{"compound": "tin monosulfide", "space_group": "Cmcm", "method": "r²SCAN+rVV10", "rigidity modulus [GPa]": 12, "E-modulus [GPa]": 30, "measured": "SnS (Pnma): shear modulus = 23.1 GPa (at room temperature, from the speeds of sound, on a sintered polycrystal), Young's modulus = 39.6 GPa (ultrasonic pulse echo)"}
{"compound": "ordered Ge0.25Si0.75O2", "space_group": "P3221", "system": "start: HSE06", "method": "G0W0 from HSE06 (with r²SCAN's spin-orbit coupling added)", "lowest direct HSE06+G0W0 bandgap with SOC [eV]": 9.36, "G0W0+SOC offset of the lowest direct gap above the band gap (HSE06 starting point) [eV]": 0.05}
{"compound": "SmAgAs2", "space_group": "Pnma", "method": "r²SCAN with the coupling to phonons", "electronic heat capacity coefficient calculated with r2SCAN, after any correction for spin-orbit interaction [mJ/(mol K²)]": 1.31}
{"compound": "La3FeO6", "space_group": "Cmc21", "method": "HSE06", "theoretical smallest direct band-gap energy Eg,dir [eV]": 4.73}
{"compound": "Li5YS4", "space_group": "P2/m", "system": "(201) surface", "method": "r2SCAN", "surface energy per unit area [J/m²]": 0.52}
{"compound": "stannite Cu2ZnGeS4", "space_group": "I-42m", "method": "HSE06", "theoretical electronic band gap [eV]": 1.70, "measured": "band gap = 2.25 eV (stannite, 300 K, direct)"}
{"compound": "Zr3CdO(211) slab", "space_group": "Pm-3m", "method": "r2SCAN", "surface energy per unit area [J/m²]": 1.58}
{"compound": "In2SnSe4", "space_group": "C2/m", "method": "HSE06 with spin-orbit coupling where it matters, averaged at 300 K, over all directions", "average effective mass of holes with the HSE06 hybrid functional [m_e]": 0.28}
{"compound": "Ti4CO5", "space_group": "C2/m", "method": "r²SCAN+rVV10", "magnetization M [μB/atom]": 0.00}
{"compound": "Zn3Mo2O9", "space_group": "P21/m", "method": "r2SCAN", "B0 [GPa]": 51}
{"compound": "Li6Sr5", "space_group": "Cmmm", "method": "r2SCAN", "crystallographic density Dx [g cm⁻³]": 1.88, "decomposition energy (negative if stable) [meV/atom]": 34, "E_coh [eV/atom]": 1.65, "total DOS at the Fermi energy [per eV per atom]": 0.74}
{"compound": "HgCdTe2", "space_group": "R3m", "system": "temperature: 300", "method": "HSE06", "κL along c at 300 K (HSE06, phonon BTE) [W/mK]": 1.71}